Computed values

| Crystal | Space group | System | Theory | Remark | Result | measured |
|---|---|---|---|---|---|---|
| TiRh2 | Cmmm, No. 65 | - | r²SCAN | - | average volume per atom 14 Å³/atom | - |
| Na4CuNCl2 | Immm, No. 71 | - | HSE12s | - | average volume per atom 22 Å³/atom | - |
| kotulskite (PdTe) | - | -0.75% uniaxial strain parallel to [0001] | HSE06 | doubtful | average Fermi velocity 6.875 10⁵ m/s | - |
| Ba2SrCa7Mg2 | I4mm | - | r²SCAN+SOC | - | formation energy per atom 0.0 eV per atom | - |
| TiP | P-6m2, No. 187 | - | LAK | - | net magnetic moment μ 0.4 μ_B/atom | - |
| Zr3SSe5 | P3m1 | +1% biaxial strain in the (0001) plane | rVV10 | - | strain-induced change in total energy 2.024 meV per atom; half-trace of the in-plane stress tensor (compression negative) 1.249 GPa | - |
| BeCd3Se4 | P-43m, No. 215 | - | PBEsol+D3(BJ) | doubtful: it includes the strain energy of another functional's geometry | ΔH_mix relative to BeSe (F-43m) and CdSe (F-43m) 23.92 meV per atom | - |
| HgP2 | P63/mmc, No. 194 | - | rVV10 | - | elastic tensor component C33 31.13 GPa; elastic tensor component C44 3.96 GPa; Voigt-Reuss-Hill Poisson ratio ν_VRH 0.288 | - |
| double perovskite Ba2LuTaO6 | - | - | PBEsol | - | calculated smallest direct gap 3.385 eV | - |
| Co2AlGe2 | P-3m1, No. 164 | under biaxial strain of +1% in the (0001) plane | r²SCAN | - | average volume per atom 13 Å³/atom | - |
| KAg2 | Imma, No. 74 | constrained to the KIn2 lattice | PET-OMAD-S (machine-learned potential) | without LO-TO splitting | highest optical phonon frequency at Γ 140 cm⁻¹ | - |
| KNa2SbO4 | I-42m, No. 121 | constrained to the RbNa2SbO4 lattice | RS-DDH | - | calculated smallest direct gap 6.186 eV | - |
| HfZrO4 | Pc, No. 7 | under biaxial strain of -1% in the (001) plane | r²SCAN | - | unit cell dimension a 5.028 Å; unit-cell parameter b 5.001 Å; c lattice constant 5.302 Å; calculated density 8.313 g cm⁻³; nearest-neighbor distance averaged over all atoms 2.055 Å; minimum distance from Zr to its nearest neighbors 2.025 Å | - |
| B4N2AsP | Pm, No. 6 | under 3 GPa pressure | GFN1-xTB (tight binding) | without LO-TO splitting | highest optical phonon frequency at Γ 985 cm⁻¹ | - |
| NbVW2 | Cmmm | - | HSE06 | without LO-TO splitting | highest optical phonon frequency at Γ 262 cm⁻¹ | - |
| K5PS | P4/mmm | - | SOGGA | - | electron band mass 0.20 m0 | - |
| InGaN2 | P3m1, No. 156 | under 6 GPa pressure | r²SCAN | - | unit cell dimension a 3.322 Å; c lattice constant 5.457 Å; calculated density 6.765 g cm⁻³; nearest-neighbor distance averaged over all atoms 1.975 Å; minimum distance from In to its nearest neighbors 2.086 Å; first-shell In bond distance (max.) 2.151 Å | - |
| CdZnSi2SbP3 | P1 | at 8 GPa | SevenNet-l3i5 (machine-learned potential) | - | average volume per atom 20 Å³/atom | - |
| Cu2CdSiS4 | Pmn21, No. 31 | under 10 GPa pressure | HLE16 | - | mean high-frequency relative permittivity 5.342; zero-frequency electronic refractive index (directional average) 2.311 | - |
| Sc2InGa2N5 | I4mm | - | MS1 | - | directionally averaged hole effective mass (harmonic mean) 0.657 m0 | - |
| Mg2In2S2Se3 | P-3m1 | - | PET-OMat-S+D3(BJ) (machine-learned potential) | - | average volume per atom 24 Å³/atom | - |
| NbPdAl | P63/mmc | - | rSCAN | - | calculated band gap 0.0 eV | - |
| MgVPd2 | P4/mmm, No. 123 | - | r²SCAN | - | unit cell dimension a 2.820 Å; c lattice constant 7.414 Å; calculated density 8.112 g cm⁻³; nearest-neighbor distance averaged over all atoms 2.701 Å | - |
| BaAl2Ge2O8 | P-3, No. 147 | - | r²SCAN | - | min. optical phonon freq. at Γ (imag. as negative) 78.63 cm⁻¹ | - |
| CsIrS2 | P-3m1, No. 164 | - | PBEsol | - | elastic tensor component C13 38.95 GPa; elastic tensor component C33 126.8 GPa; elastic tensor component C44 31.73 GPa; Voigt-Reuss-Hill Poisson ratio ν_VRH 0.270; aggregate compressional wave velocity VP 4.273 km s⁻¹; aggregate shear-wave velocity VS 2.397 km s⁻¹ | - |
| IrPtCuAl | Pmmm | - | PBEsol | - | calculated band gap 0.0 eV | - |
| MgZn4Se5 | I-4 | - | r²SCAN | - | calculated density 4.825 g cm⁻³; nearest-neighbor distance averaged over all atoms 2.466 Å; unit cell dimension a 9.045 Å; c lattice constant 5.726 Å; mean Se-site bond distance (CN = 4) 2.479 Å | - |
| CsKRb2Li4Te4 | I4mm, No. 107 | under biaxial strain of -1.5% in the (001) plane | r²SCAN | - | average volume per atom 32 Å³/atom | - |
| BaCo2F6 | P-31m | +0.8% uniaxial strain along [11-20] | MACE-MPA-0 (machine-learned potential) | - | average volume per atom 17 Å³/atom | - |
| In4P3Sb | Amm2, No. 38 | +1.5% (100) biaxial strain, out-of-plane dimension fixed | PET-MAD-S 1.6 (machine-learned potential) | - | strain-induced change in total energy 5.190 meV per atom; half-trace of the in-plane stress tensor (compression negative) 1.924 GPa | - |
| HfSi5C6 | R3, No. 146 | +3% (0001) biaxial strain, out-of-plane dimension fixed | PBEsol | without LO-TO splitting | highest optical phonon frequency at Γ 804 cm⁻¹ | - |
| wolframite-type MgMoO4 | - | -3.6% (001) biaxial strain, out-of-plane dimension fixed | PBEsol | - | min. optical phonon freq. at Γ (imag. as negative) 128.3 cm⁻¹; mean high-frequency relative permittivity 5.065; zero-frequency electronic refractive index (directional average) 2.251 | unstrained MgMoO4 (C2/m): refractive index = 1.84 (powder, at 589 nm, greatest principal value, grain immersion in white light) |